Calculated properties

Crystal, Space group, Case, Method, Remark, Enthalpy of formation [eV per atom], experimental value
Cd2Sn2Se3Te, C2/m, -, DFT-r2SCAN, -, -0.46, -
NiCoRu2Sr4Si4, P1, -, MACE-MPA-0 (machine-learned potential), -, -0.53, -
VNb2Se4Te2, P3m1, -, r2SCAN+D3(BJ), doubtful: it includes the strain energy of another functional's geometry, -0.77, -
Al5Ni3PtCo, I4/mmm, -, MACE-MPA-0 (machine-learned potential), -, -0.70, -
BiPd2Cu6Sb, P-6m2, -, DFT-r2SCAN, -, 0.23, -
VTaSe4, P2/m, -, rev-vdW-DF2, -, -0.76, -
CSe2, Pnma, -, DFT-PBEsol, doubtful: it includes the strain energy of another functional's geometry, 0.83, -
Sb2S2Se, Immm, -, PBEsol+D3(BJ), -, -0.27, -
C20H16Cl4Cu4As4, P-1, -, r2SCAN+D3(BJ), -, -0.02, -
SbS3, P-1, -, r2SCAN+rVV10, doubtful: it includes the strain energy of another functional's geometry, -0.14, -
TiCo2Al, P4/mmm, -, DFT-r2SCAN, -, -0.45, "TiCo2Al (Fm-3m): formation enthalpy = -220 kJ/mol (powder, 298 K, high-temperature direct synthesis calorimetry)"
Sn2Si2CGe3, Cmm2, -, vdW-DF-C09, doubtful: it includes the strain energy of another functional's geometry, 0.33, -
CuZr, Pm-3m, -, DFT-PBEsol, -, -0.11, -
Ga2In2Au7, C2/m, -, DFT-r2SCAN, doubtful: it includes the strain energy of another functional's geometry, -0.17, -
MgGeSbAs, Ama2, C2 order with 58% unlike pairs, DFT-PBEsol, -, -0.06, -
Mn3Si4, I4/mmm, spins ferromagnetic, DFT (LDA), doubtful: it includes the strain energy of another functional's geometry, -0.49, -